ZrAu2Al [Fm-3m, no. 225], (110)-oriented surface, 4.6 Å film | HSE06 hybrid DFT | theoretical E_gap 0.00 eV
HfSnSSe3 [P3m1, no. 156] | rVV10 | theoretical largest gap near EF 0.260 eV | theoretical gap between the highest occupied and lowest unoccupied levels 0.260 eV
GaAs [Cmc2_1, no. 36] | DFT (PBEsol) | average volume per atom 22.6 Å³/atom; vs lab value: GaAs (F-43m): volume = 22.59 Å³/atom (diffraction)
La3Ga3Al [P-1] | HSEsol | average DOS within approximately ±0.4 eV of the Fermi level 0.534 states/eV per atom
CdZn2S2Se [R3m] | GW (G₀W₀@PBEsol) | theoretical E_gap 1.64 eV
Cd4SnSe5 [I4/mmm, no. 139], (100)-oriented surface, 4.0 Å film | DFT (PBEsol) | conduction band minimum below the vacuum level 4.01 eV
CeNi2P2 [I4/mmm, no. 139], neutral vacancy on the P sublattice (V(P)), 25-atom cell, from the pure elements | HSE06 hybrid DFT (remark: doubtful: it includes the strain energy of another functional's geometry) | defect formation enthalpy ΔHf 2.81 eV
LiCuIn4AsPS4 [Pmn2_1, no. 31] | PBEsol+D3 (remark: doubtful: it includes the strain energy of another functional's geometry) | E_form -0.59 eV atom⁻¹
Sc7Co2S2 [Imm2], (010) surface, 20.3 Å film | HSE12s | WF 3.66 eV
BaMgS2O8 [R-3, no. 148], neutral vacancy on the S sublattice (V(S)), 48-atom cell | DD-PBE0 (remark: doubtful) | theoretical largest gap near EF 5.258 eV
Cd2TaNbO7 [Cm, no. 8] | DFT (PBEsol) | median energy of optical excitations 7.563 eV | mixing enthalpy with respect to C2/m Cd2Nb2O7 and C2/m Cd2Ta2O7 -0.475 meV atom⁻¹
Sn2Ge3 [Cm], neutral Sn vacancy (site 4 of 4), 30-atom cell, Sn-rich | r2SCAN meta-GGA | defect formation enthalpy ΔHf 2.88 eV
Sc5RhAu4 [P4/mmm, no. 123] | DFT (PBEsol) | lowest optical phonon frequency at Γ (imaginary shown as negative) 39.82 cm⁻¹
CoPd2 [I4/mmm, no. 139], (001)-oriented surface, 5.5 Å film | r2SCAN meta-GGA (remark: doubtful) | WF 4.66 eV
BaLaTe2 [P4/mmm, no. 123], Se replacing Te (Se(Te)) (next to 4 Ba and 2 La), 1 in 16 | DFT (PBEsol) | average DOS within approximately ±0.4 eV of the Fermi level 0.543 states/eV per atom
Li2CdGe [Fm-3m, no. 225], neutral vacancy on the Li sublattice (V(Li)), 32-atom cell, from the pure elements | PET-MAD-S 1.6 (machine-learned potential) | defect formation enthalpy ΔHf 0.89 eV
Sc5Co4Ga [P4/mmm, no. 123], (110)-oriented surface, 6.6 Å film | r2SCAN meta-GGA | surface energy 1.75 J m-2
Y4Ir2Pd [R-3m, no. 166], Zr replacing Y (Zr(Y)) (7-fold site), 1 in 16 | TM (remark: doubtful: it includes the strain energy of another functional's geometry) | substitution energy 0.15 eV
Sn2GeSi3N8 [Cm], C substituting for N (site 1 of 6), 1 in 16 | PBEsol+D3(BJ) | M_tot per cell 0.960 Bohr magnetons | largest atomic spin magnetic moment 0.423 Bohr magnetons
Al4N2PAs [Cm, no. 8] | HSE06 hybrid DFT | theoretical E_gap 0.00 eV
Zr3N2 [R3m] | HSE12s | average DOS within approximately ±0.4 eV of the Fermi level 0.550 states/eV per atom
BaCrS2 [P4/nmm, no. 129], (001)-oriented surface, 9.0 Å film | r2SCAN meta-GGA | net spin moment 1.00 Bohr magnetons per atom
Zr2WMoS8 [Pmm2], neutral S vacancy (next to 1 W and 2 Zr), 24-atom cell, from the pure elements | HSE06+D3(BJ) (remark: doubtful: it includes the strain energy of another functional's geometry) | defect formation enthalpy ΔHf 2.91 eV
Rb2PdSe2 [Immm], (100) surface, 3.8 Å film | HSE06 hybrid DFT | E_vac − E_VBM 3.81 eV
SrSnS2F [P4/nmm, no. 129], neutral antisite S on the Sn sublattice (S(Sn)), 40-atom cell | DFT (PBEsol) | average DOS within approximately ±0.4 eV of the Fermi level 0.239 states/eV per atom
MoPt5Cu4 [P4/mmm, no. 123] | DFT (PBEsol) | E_form -0.19 eV atom⁻¹
NbPdSi [P-62m, no. 189], (10-10)-oriented surface, 9.2 Å film | DFT-LDA (remark: doubtful) | WF 4.51 eV
monoclinic V6C5 [C2/m], (110) surface, 4.2 Å film | PET-MAD-S 1.6 (machine-learned potential) | surface energy 3.06 J m-2
PtPdNi2 [R-3m], (11-20) surface, 8.0 Å film | HSE06 hybrid DFT (remark: doubtful: it includes the strain energy of another functional's geometry) | surface energy 1.87 J m-2
FeCo2Ni2 [I4mm, no. 107], (110)-oriented surface, 7.0 Å film | DFT (PBEsol) | surface energy 2.83 J m-2
ordered Hf0.25Zr0.75Re2 [P3m1, no. 156] | AM05 (remark: doubtful: it includes the strain energy of another functional's geometry) | mixing enthalpy with respect to P63/mmc HfRe2 and P63/mmc ZrRe2 0.077 meV atom⁻¹
Co3Pd [Pm-3m, no. 221] | r2SCAN meta-GGA | lattice parameter along the a axis 3.636 Å | calculated density 9.787 g/cm^3 | mean NN distance 2.571 Å | shortest nearest-neighbor distance 2.571 Å